[HISS+SOC] chalcopyrite CdGeAs2: calculated band gap = 0.69 eV [experiment: band gap 0.57 eV]